{"compound": "RuVO₄", "space_group": "P2₁/c, No. 14", "system": "(010)-oriented surface, 9.5 Å film", "method": "DFT-PBEsol", "electronic density of states near the Fermi level (within about 0.2 eV) [states/eV per atom]": 0.636}
{"compound": "SnSiGe2O8", "space_group": "C2", "method": "MACE-MPA-0 (machine-learned potential)", "ΔEf [eV per atom]": -2.01}
{"compound": "In2MnFeO6", "space_group": "P-6m2", "system": "neutral O interstitial, 30-atom cell", "method": "DFT-PBE", "remark": "not the ground state", "total magnetization of the cell [μ_B]": 22.29, "maximum atom-resolved spin moment [μ_B]": 3.099}
{"compound": "B2 VFe", "system": "(110)-oriented surface, 4.0 Å film", "method": "r²SCAN+rVV10", "remark": "doubtful", "workfunction [eV]": 4.53}
{"compound": "NbMo", "space_group": "I4₁/amd, No. 141", "system": "(110)-oriented surface, 4.5 Å film", "method": "DFT (LDA)", "mean distance to the closest neighbouring atom [Å]": 2.529, "slab thickness between the outermost nuclei [Å]": 2.184, "shortest interatomic contact [Å]": 2.488}
{"compound": "NaBiZr2O6", "space_group": "C2/m", "method": "DFT-PBE", "atomic volume [Å3/atom]": 17.2}
{"compound": "SnSi2Ge3", "space_group": "P3m1", "system": "(11-20) surface, 8.1 Å film, hydrogen-capped", "method": "DFT (r2SCAN)", "slab thickness between the outermost non-H nuclei [Å]": 6.460, "d_min (non-H atoms only) [Å]": 2.386}
{"compound": "HfSSe", "system": "V_S⁰ center in a sheet, 36-atom cell", "method": "WC", "remark": "doubtful", "workfunction [eV]": 4.72}
{"compound": "Janus SnSSe", "system": "two-dimensional (2D) nanosheet, 1 layer", "method": "LDA (VWN)", "remark": "doubtful: it includes the strain energy of another functional's geometry", "energy of cleavage [J/m²]": 0.20}
{"compound": "Hf₃SSe₅", "space_group": "P3m1, No. 156", "system": "Hᵢ⁰ center, 36-atom cell", "method": "r²SCAN+D3(BJ)", "greatest distance moved by any host atom [Å]": 0.112}
{"compound": "In₃Al₃P₃Sb₂As", "space_group": "P31m, No. 157", "system": "(101̄0)-oriented surface, 18.9 Å film", "method": "RPBE+D3", "E_vac − E_CBM [eV]": 3.89}
{"compound": "NiPd₃Ge₂Si₂", "space_group": "Pm, No. 6", "method": "DFT-PBEsol", "theoretical band-gap energy [eV]": 0.00}
{"compound": "SrCu₂As₂", "space_group": "P3̄m1, No. 164", "system": "S_As center, 25% S", "method": "DFT-PBEsol", "electronic density of states near the Fermi level (within about 0.4 eV) [states/eV per atom]": 0.510}
{"compound": "MnFeNi6", "space_group": "P4/mmm", "system": "under -2% of biaxial strain in the (001) plane", "method": "vdW-DF", "electronic density of states near the Fermi level (within about 0.4 eV) [states/eV per atom]": 0.863, "spin polarization near the Fermi level [%]": -33.91, "maximum atom-resolved spin moment [μ_B]": 3.379}
{"compound": "TiW₃", "space_group": "C2/m, No. 12", "system": "(100)-oriented surface, 13.4 Å film", "method": "DFT (r2SCAN)", "mean distance to the closest neighbouring atom [Å]": 2.688, "slab thickness between the outermost nuclei [Å]": 11.15, "shortest interatomic contact [Å]": 2.643}
{"compound": "beta-AuSe", "space_group": "C2/m, No. 12", "method": "DFT-PBEsol", "lattice parameter a [Å]": 7.813, "lattice constant b [Å]": 3.734, "lattice constant c [Å]": 6.454, "ρ [g/cm3]": 10.34, "mean distance to the closest neighbouring atom [Å]": 2.463, "conventional-cell β [deg]": 109.6, "measured": "a = 8.355, b = 3.663, c = 6.262 Å (X-ray diffraction, on the paper's own axes)"}
{"compound": "PtPd₂", "space_group": "I4/mmm, No. 139", "system": "(001)-oriented surface, 17.8 Å film", "method": "EAM (force field)", "surface energy γ [J/m²]": 1.39}
{"compound": "AlInPAs", "space_group": "Pm", "method": "PET-OMat-S+D3(BJ) (machine-learned potential)", "formation energy referenced to the R3m phases of In₂PAs and Al₂PAs [meV atom⁻¹]": 9.870}
{"compound": "ZrSnSe₄", "space_group": "P2/m, No. 10", "method": "PBE+D3(BJ)", "lattice parameter a [Å]": 5.963, "lattice constant b [Å]": 3.767, "lattice constant c [Å]": 6.692, "ρ [g/cm3]": 5.812, "mean distance to the closest neighbouring atom [Å]": 2.694, "conventional-cell β [deg]": 92.21}
{"compound": "ZnCdO₂", "space_group": "P4/mmm, No. 123", "method": "DFT-PBE", "ρ [g/cm3]": 7.169, "mean distance to the closest neighbouring atom [Å]": 2.293, "average distance from Cd to its 6 nearest neighbors [Å]": 2.299, "average distance from Zn to its 6 nearest neighbors [Å]": 2.299}
{"compound": "NaSbO₂", "space_group": "C2/c, No. 15", "system": "V_Na⁰ center, 32-atom cell", "method": "DFT (r2SCAN)", "average outward displacement of the defect's nearest neighbors [Å]": 0.133, "greatest distance moved by any host atom [Å]": 0.303}
{"compound": "NbWS4", "space_group": "Pm", "system": "sheet, 2 layers", "method": "DFT (r2SCAN)", "workfunction [eV]": 6.11}
{"compound": "Sc₃In₂AlN₆", "space_group": "C2/m, No. 12", "method": "PET-MAD-S 1.6 (machine-learned potential)", "bulk elastic modulus [GPa]": 199}
{"compound": "CuGaSSe", "space_group": "Cc, No. 9", "system": "V_Se⁰ center, under +0.75% of biaxial strain in the (001) plane ({001} on the underlying tetragonal axes), 32-atom cell, from the pure elements", "method": "DFT-PBE", "formation energy [eV]": 2.28}